Computed values

| compound | symmetry | case | functional | remark | result | experiment |
|---|---|---|---|---|---|---|
| tetragonal YFe2BSi | No. 107 | neutral Fe vacancy, 25-atom cell | BEEF-vdW | - | density of states within about 0.4 eV of the Fermi level 0.776 states/eV per atom; spin polarisation near the Fermi level -30.50 %; net spin moment of the cell 13.03 μB; largest spin moment on one atom 1.666 μB | - |
| monoclinic KAs2 | No. 12 | (010) facet, 10.9 Å film | HISS | - | calculated smallest direct gap 0.756 eV | - |
| SrMnCr2O8 | P-3 | - | r²SCAN | not the ground state | largest spin moment on one atom 4.081 μB | - |
| orthorhombic BeCdSe2 | No. 33 | (100) facet, 16.8 Å film | SCAN | - | ionization energy 6.09 eV | - |
| orthorhombic Fe2CoPt3 | No. 65 | (010) facet, 11.4 Å film | GGA-PBEsol | - | density of states within about 0.2 eV of the Fermi level 0.944 states/eV per atom; spin polarisation near the Fermi level -55.47 %; largest spin moment on one atom 3.122 μB | - |
| tetragonal Ca6NbO8 | No. 139 | neutral O vacancy (6-fold site), 30-atom cell, from the pure elements | SevenNet-0 (machine-learned potential) | - | formation energy 7.45 eV | - |
| orthorhombic Mg2Cd3S4Se | No. 44 | Te substitutional on S (site 2 of 4), 1 in 20 | vdW-DF-cx | - | calculated widest gap near the Fermi level 1.675 eV; calculated gap between filled and empty levels 1.675 eV | - |
| HfRhSi | Pnma | - | r²SCAN | - | volume 15.6 Å³ per atom | - |
| monoclinic Al4NAs3 | No. 5 | neutral As vacancy (site 1 of 2), 48-atom cell, from the pure elements | GGA-PBEsol | - | formation energy 1.30 eV | - |
| monoclinic WMoSSe3 | No. 11 | neutral W vacancy, 24-atom cell, from the pure elements | PET-OMat-S+D3(BJ) (machine-learned potential) | - | formation energy 4.76 eV | - |
| MgSc2In | Pmmm | neutral In vacancy, 32-atom cell | r2SCAN+SOC | - | density of states within about 0.4 eV of the Fermi level 0.910 states/eV per atom | - |
| hexagonal TiNb2Zn6 | No. 191 | (10-10) facet, 6.3 Å film | GGA-PBEsol | - | surface energy 1.88 J/m² | - |
| cubic Ba2AuCu | No. 225 | (110) facet, 8.2 Å film | PET-OMAD-S (machine-learned potential) | - | surface energy 0.40 J/m² | - |
| cubic CrCo3 | No. 221 | Mn substitutional on Cr, 1 in 8 | MS1 | - | density of states within about 0.4 eV of the Fermi level 0.750 states/eV per atom; spin polarisation near the Fermi level -7.22 %; net spin moment of the cell 36.77 μB; largest spin moment on one atom 3.227 μB | - |
| trigonal IrRhPd | No. 164 | (10-10) facet, 9.4 Å film | GGA-PBEsol | - | density of states within about 0.2 eV of the Fermi level 1.456 states/eV per atom | - |
| tetragonal Ti2NbCN2 | No. 107 | (100) facet, 9.1 Å film | BLYP | - | density of states within about 0.2 eV of the Fermi level 0.436 states/eV per atom | - |
| orthorhombic SrZnO2 | No. 62 | (100) facet, 11.6 Å film | HSE | doubtful: the cells may differ in a second way, such as a distortion that only some of them made, so their differences needn't come from the stated change | calculated smallest direct gap 2.590 eV | SrZnO2 (Pnma): band gap 3.95 eV (nanostructure, optical absorption edge) |
| monoclinic In5N2As2Sb | No. 8 | neutral In vacancy (site 1 of 5), 30-atom cell, from the pure elements | GGA-PBEsol | - | formation energy 2.49 eV | - |
| tetragonal Pb3Sn2SeTe4 | No. 139 | (110) facet, 9.5 Å film | r2SCAN+rVV10 | - | calculated smallest direct gap 0.625 eV | - |
| Sb2SeTe2 | - | neutral Te-on-Se antisite in a sheet, 20-atom cell, from the pure elements | PET-OMat-S (machine-learned potential) | - | formation energy 0.15 eV | - |
| kagome KV3Sb5 | - | Si substitutional on Sb (3-fold site), 1 in 15 | r²SCAN | - | density of states within about 0.4 eV of the Fermi level 0.522 states/eV per atom | - |
| Sr2CuCrO3S | P4/nmm | (100) surface, 5.8 Å film | r²SCAN | - | electron affinity 2.35 eV | - |
| tetragonal Rh6Mg4InGa | No. 139 | - | PET-MAD-S 1.6 (machine-learned potential) | - | volume 14.8 Å³ per atom | - |
| trigonal KCrS2 | No. 164 | (11-20) facet, 5.4 Å film | PET-OMat-S (machine-learned potential) | - | surface energy 0.50 J/m² | - |